In experiments on KBr (Fm-3m), the volume is 35.69 Å³/atom (diffraction). rock-salt potassium bromide (space group Fm-3m) was studied in DFT (PBEsol), where its volume equals 35.2 Å³ per atom. Ba2SnSe2S2 (space group P21/m) was studied in hybrid DFT (HSE06), where its volume equals 32.1 Å³ per atom. CoIrNi6 (space group P4/mmm) was studied in MACE-MPA-0 (machine-learned potential), where its volume equals 11.5 Å³ per atom. When AmOCl (P4/nmm) is measured, the volume is 18.08 Å³/atom (diffraction). AmOCl (space group P4/nmm) was studied in DFT (PBEsol), where its volume equals 17.3 Å³ per atom. Within DFT (PBEsol), Ti2MgB6 (space group P6/mmm) is found to have a volume of 8.7 Å³ per atom. AlTe (aluminium monotelluride) (space group Fm-3m) was studied in DFT (r2SCAN), where its volume equals 24.9 Å³ per atom. Within DFT (PBEsol), Mg3ZnSTe3 (space group R3m) is found to have a volume of 29.0 Å³ per atom. Within rVV10, C2H12F6N6Ti (space group C2/m) (at p = 2 GPa) is found to have a volume of 8.8 Å³ per atom. When ZnTe (F-43m) at ambient pressure is measured, the volume is 28.22 Å³/atom (diffraction). ZnTe (zinc telluride) (space group P6_3/mmc) (at p = 4 GPa) was studied in AM05, where its volume equals 26.0 Å³ per atom. InPd4 (space group Imma) was studied in r²SCAN+rVV10, where its volume equals 15.8 Å³ per atom. Ni9CoFe2 (space group P4/mmm) was studied in MEAM (force field), where its volume equals 11.1 Å³ per atom. ScLaCd6 (space group P4/mmm) was studied in DFT (PBEsol), where its volume equals 22.2 Å³ per atom.